DFT results

FeCo2Ni (P4/mmm, no. 123) was studied in r2SCAN, where its volume equals 11 Å³/atom. Within r2SCAN, Hf2VIn (P4/mmm, no. 123) is found to have a volume of 20 Å³/atom. NiMnP2O7 (C2, no. 5) was studied in r2SCAN+U, where its volume equals 11 Å³/atom. Within r2SCAN, MnGeOS (Pbca, no. 61) is found to have a volume of 17 Å³/atom. Within r2SCAN, WCo7 (Fm-3m, no. 225) is found to have a volume of 11 Å³/atom. Sc12Co6Zn (Im-3, no. 204) was studied in r2SCAN, where its volume equals 19 Å³/atom. Within r2SCAN, Ba4PtAg2 (C2/m, no. 12) is found to have a volume of 40 Å³/atom. Within r2SCAN+U, CoFePaO6 (P4_2nm, no. 102) is found to have a volume of 11 Å³/atom. HfZr14Ta (Amm2) was studied in r2SCAN, where its volume equals 23 Å³/atom. Within r2SCAN+rVV10, LaI2 (I4/mmm, no. 139) is found to have a volume of 36 Å³/atom. As measured, it has a volume of 35.81 Å³/atom (diffraction). HgO2 (C2/m) was studied in r2SCAN+rVV10, where its volume equals 14 Å³/atom. As measured, HgO2 (Pbca) has a volume of 14.62 Å³/atom (diffraction). Within r2SCAN, Hf2Ti3Zn3 (Pmmm) is found to have a volume of 17 Å³/atom. NbIrZn2 (F-43m, no. 216) was studied in r2SCAN, where its volume equals 15 Å³/atom. Fr3BiF6 (P21/c) was studied in r2SCAN, where its volume equals 26 Å³/atom. Within r2SCAN+rVV10, SrTe3 (P-421m) is found to have a volume of 33 Å³/atom. Within r2SCAN+rVV10, CuSeCl (Cmce, no. 64) is found to have a volume of 23 Å³/atom.